Compound & Space group & Case & Theory & Remark & Result & observed \\
\hline
ordered In$_{0.5}$Ga$_{0.5}$As$_{0.5}$Sb$_{0.5}$ & Pmm2 & -1.5% uniaxial strain parallel to [010] & PBEsol & - & volume 28.2 Å³ per atom & - \\
Sn$_{2}$Ge$_{2}$TeO & P4mm & - & r²SCAN & - & density of states within about 0.2 eV of the Fermi level 0.489 states/eV per atom & - \\
ReW$_{3}$S$_{2}$Se$_{6}$ & No. 6 & +0.5% biaxial strain in the (001) plane & PBE+D3(BJ) & - & density of states within about 0.4 eV of the Fermi level 0.211 states/eV per atom; energy relative to the unstrained cell 0.519 meV/atom; mean in-plane stress, positive in tension 1.056 GPa & - \\
ordered Mg$_{0.25}$Zn$_{0.75}$S & R$\bar{3}$m & - & HSE06 & - & calculated smallest direct gap 1.574 eV & Mg0.25Zn0.75S (alloy, P63mc): band gap 3.95 eV (film, 300 K, optical transmission) \\
AlW & Cmm2 & - & PBE & - & density of states within about 0.2 eV of the Fermi level 0.498 states/eV per atom & - \\
TiNb$_{2}$Mo$_{5}$ & Cm & biaxial ε$_{∥}$ = -2.4%, (001) plane & MACE-MPA-0 (machine-learned potential) & - & energy relative to the unstrained cell 23.47 meV/atom; mean in-plane stress, positive in tension -9.876 GPa & - \\
W3MoO12 & P4 & - & r²SCAN & - & volume 13.5 Å³ per atom & - \\
ordered LiTa$_{0.5}$Nb$_{0.5}$O$_{3}$ & R$\bar{3}$ & - & LDA & - & mean electron effective mass 0.59 electron masses & - \\
PtPdGeSi & Cm & - & PBE & doubtful: it includes the strain energy of another functional's geometry & formation energy -0.50 eV per atom & - \\
α-quartz SiO$_{2}$ & - & (0001) biaxial strain, ε$_{∥}$ = +2%, ε$_{⊥}$ = 0 & non-SCC DFTB (tight binding) & without LO-TO splitting & highest zone-center phonon frequency 1187 cm⁻¹ & unstrained SiO2 (P3221): highest zone-centre phonon 1157 cm⁻¹ (1.5 K, infrared reflectivity fit) \\
Sr3HfTi2O9 & P4/mmm & - & SevenNet-0 (machine-learned potential) & without LO-TO splitting & highest zone-center phonon frequency 760 cm⁻¹ & - \\
ordered Si$_{0.125}$Ge$_{0.875}$ & Pmm2 & - & LDA & - & lowest optical phonon at the zone centre (negative if imaginary) 76.96 cm⁻¹ & - \\
B2 VFe & - & - & vdW-DF-cx & - & net magnetic moment 0.36 μB per atom & saturation moment per atom 0.49 μB (CuZn type, 0 K, ordered state) \\
Nb$_{8}$Al$_{2}$C$_{3}$N$_{3}$ & P$\bar{3}$m1 & - & r²SCAN & - & density of states within about 0.4 eV of the Fermi level 0.384 states/eV per atom & - \\
GaAl$_{2}$P$_{3}$ & P3m1 & - & GW (G0W0 from PBE) & - & calculated band gap 2.18 eV & - \\
2H-BaMnO$_{3}$ & P6$_{3}$/mmc & - & PBE & not the ground state & volume 14.4 Å³ per atom & volume 13.54 Å³/atom (diffraction) \\
hcp Y & P63/mmc & +1.5% uniaxial strain along [11-20], other dimensions held & r²SCAN & without LO-TO splitting & highest zone-center phonon frequency 159 cm⁻¹ & - \\
CuAlW$_{2}$O$_{8}$ & C2/c & - & PBEsol & - & mean distance from the Al site to its 6 nearest neighbours 1.912 Å & - \\
aluminium trichloride (AlCl3) & - & isolated sheet & r2SCANh & - & electron affinity 1.85 eV & - \\
ordered Sc$_{0.5}$In$_{0.5}$N & R$\bar{3}$m & +1.5% uniaxial strain parallel to [0001] & PBE & - & volume 12.4 Å³ per atom & - \\
Hf$_{2}$MoMnAl$_{2}$ & Amm2 & - & PET-OMat-S (machine-learned potential) & - & shear modulus (Hill average) 66.11 GPa; Young's modulus (Hill average) 170.9 GPa & - \\
ordered In$_{0.5}$Al$_{0.5}$B$_{2}$N$_{3}$ & P3m1 & - & PBEsol & - & density 4.658 g/cm³; mean distance to the nearest neighbour 1.628 Å; lattice constant a 2.787 Å; lattice constant c 14.26 Å; mean distance from the B site to its 4 nearest neighbours 1.654 Å & - \\
ordered Ta$_{0.5}$Nb$_{0.5}$C & P$\bar{6}$ & - & PBEsol & - & density 10.37 g/cm³; mean distance to the nearest neighbour 2.156 Å; lattice constant a 5.242 Å; lattice constant c 6.012 Å; mean distance from the C site to its 5 nearest neighbours 2.178 Å & - \\
ordered HfSe$_{0.75}$S$_{1.25}$ & - & two-dimensional crystal, biaxially strained in plane by +2.4% & revTPSS & - & calculated smallest direct gap 1.038 eV & - \\
W3NbS4Te4 & Pm & -2.4% biaxial strain in the (010) plane & rev-vdW-DF2 & - & density of states within about 0.4 eV of the Fermi level 0.340 states/eV per atom & - \\
RuFeCoSi & F-43m & - & PBEsol & - & volume 11.6 Å³ per atom & - \\
ordered Ge$_{0.5}$Si$_{0.5}$C & P$\bar{6}$m2 & under 2 GPa & MACE-MPA-0+D3(BJ) (machine-learned potential) & - & volume 13.3 Å³ per atom & - \\
SnMgSeTe & P3m1 & - & PET-MAD-S 1.6 (machine-learned potential) & - & volume 33.8 Å³ per atom & - \\
Sn$_{2}$TiNbO$_{6}$ & P4/mmm & - & revTPSS & - & density of states within about 0.2 eV of the Fermi level 0.261 states/eV per atom; spin polarisation near the Fermi level 10.02 % & - \\
ordered Hf$_{0.25}$Zr$_{0.75}$O$_{2}$ & P$\bar{4}$m2 & biaxial ε$_{∥}$ = -1.5%, (001) plane & PBE & - & strain normal to the (001) plane 0.699 % & - \\
Ge13Sn3 & Cm & - & LAK & doubtful: it includes the strain energy of another functional's geometry & formation energy 0.05 eV per atom & - \\
ordered Ca$_{0.5}$Sr$_{0.5}$Hf$_{0.5}$Ti$_{0.5}$O$_{3}$ & F$\bar{4}$3m & - & MACE-MPA-0 (machine-learned potential) & - & formation energy -3.36 eV per atom & - \\